Compound & Space group & Case & Method & Remark & Result & experimental value \\
\hline
IrRhCoAl$_{3}$ intermetallic & #99 & Pt-for-Ir substitution, 1 out of 4 & vdW-DF-cx & doubtful: it includes the strain energy of another functional's geometry & substitution energy 0.20 eV & - \\
copper indium antimonide (Cu$_{2}$In$_{2}$Sb) & #12 & Li-for-Cu substitution, 1 out of 12 & DFT (r2SCAN) & doubtful & substitution energy -0.72 eV & - \\
Pd$_{3}$Pt$_{3}$AlIn intermetallic & #12 & - & SevenNet-0 (machine-learned potential) & - & shear modulus (Hill average) 47.15 GPa; Young's modulus (Hill average) 130.4 GPa; highest zone-centre vibration of the computed cell 185.6 cm⁻¹; energy of mixing from Pd6AlIn and Pt6AlIn in the Fm-3m structure -26.54 meV/atom; Poisson's ratio (Hill average) 0.383; longitudinal speed of sound in a polycrystal 4.260 km/s & - \\
AuCuAg$_{2}$ intermetallic & #123 & - & MACE-MPA-0 (machine-learned potential) & doubtful: the cell and its end members may not have kept one structure & energy of mixing from AuCu3 and AuAg3 in the Pm-3m structure 56.03 meV/atom & - \\
titanium palladium oxide (TiPd$_{2}$O$_{6}$) & #162 & - & SevenNet-0 (machine-learned potential) & - & volume 10.9 Å³/atom & - \\
UAsS (1 0 0) surface & #139 & t$_{film}$ = 7.6 Å & DFT (LDA) & - & net moment 0.60 μB/atom & - \\
Y6PdBi2 & P-62m & (10-10) surface, 14.5 Å film & DFT-PBEsol & - & work function 3.21 eV & - \\
Ta$_{5}$Ru$_{6}$Pt intermetallic & #71 & (0 0 1) face, t$_{film}$ = 12.7 Å & optPBE-vdW & doubtful: it includes the strain energy of another functional's geometry & surface energy 2.71 J/m2 & - \\
Sb$_{3}$AsAg$_{4}$Se$_{8}$ & #166 & - & DFT-PBEsol & - & density of states within about 0.4 eV of the Fermi level 0.196 states/eV per atom; highest zone-centre vibration of the computed cell 170.6 cm⁻¹; energy of mixing from SbAgSe2 and AsAgSe2 in the R-3m structure 6.742 meV/atom & - \\
Ti$_{4}$In intermetallic & - & (010) film, ~8 Å thick ({001} of the parent tetragonal lattice), outermost In replaced by Al & hybrid DFT (HSE06) & - & density of states within about 0.2 eV of the Fermi level 0.483 states/eV per atom; spin polarisation near the Fermi level 9.34 %; largest spin moment on one atom 1.215 μB & - \\
LaY$_{4}$Al$_{5}$ intermetallic & #123 & (1 1 0) face, t$_{film}$ = 10.2 Å & rev-vdW-DF2 & - & work function 3.37 eV & - \\
HfZr2TiN2 & Amm2 & - & MACE-MPA-0 (machine-learned potential) & - & energy of formation -1.25 eV/atom & - \\
Zr4RhGe & I422 & (100) surface, 13.1 Å film & rev-vdW-DF2 & doubtful: it includes the strain energy of another functional's geometry & surface energy 2.16 J/m2 & - \\
Cs$_{2}$CuMnI$_{3}$Cl$_{3}$ & #42 & - & DFT (r2SCAN) & - & net moment 0.40 μB/atom & - \\
Rb$_{2}$FeSe$_{2}$O$_{6}$ & #166 & Ag-for-Fe substitution, 1 out of 4 & DFT (r2SCAN) & - & substitution energy 0.74 eV & - \\
Ta$_{2}$NbMoCo$_{12}$ intermetallic & #5 & neutral Co monovacancy (site 1 of 6), 32-atom simulation cell, with respect to the elemental phases & DFT (r2SCAN) & - & defect formation energy 1.77 eV & - \\
scandium manganese lead silicide (Sc$_{4}$Mn$_{4}$Pb$_{3}$Si) & #107 & - & DFT (r2SCAN) & - & density 6.993 g/cm³; mean distance to the nearest neighbour 2.811 Å; lattice constant a 5.838 Å; lattice constant c 14.62 Å; mean distance from Pb to its 9 nearest neighbours 2.925 Å; mean distance from Si to its 9 nearest neighbours 2.829 Å & - \\
barium lanthanum tin oxide (Ba$_{3}$LaSn$_{2}$O$_{9}$) & #164 & Ga-for-Sn substitution, 1 out of 4 & vdW-DF2 & - & density of states within about 0.4 eV of the Fermi level 0.770 states/eV per atom & - \\
D019 Ni$_{3}$In (0001) surface & - & t$_{film}$ = 4.2 Å & DFT (r2SCAN) & - & density of states within about 0.2 eV of the Fermi level 0.822 states/eV per atom; spin polarisation near the Fermi level -53.47 %; largest spin moment on one atom 0.561 μB & - \\
LiCoC$_{4}$O$_{4}$ & #215 & - & DFT (r2SCAN) & - & lattice constant a 5.558 Å & a = 5.542 Å (crystal structure determination) \\
TaCoAl$_{2}$ intermetallic & #123 & neutral Co monovacancy, supercell size: 32 atoms & MS1 & - & density of states within about 0.4 eV of the Fermi level 0.396 states/eV per atom & - \\
U2O4BrCl & - & sheet & DFT-PBEsol & - & ionization energy 5.63 eV & - \\
Ti$_{3}$SiC (0 0 1) surface & #62 & t$_{film}$ = 11.8 Å & hybrid DFT (HSE06) & - & theoretical band gap 0.00 eV & - \\
IrZnGa intermetallic & #189 & neutral Ga monovacancy, supercell size: 27 atoms & optPBE-vdW & - & density of states within about 0.4 eV of the Fermi level 0.374 states/eV per atom & - \\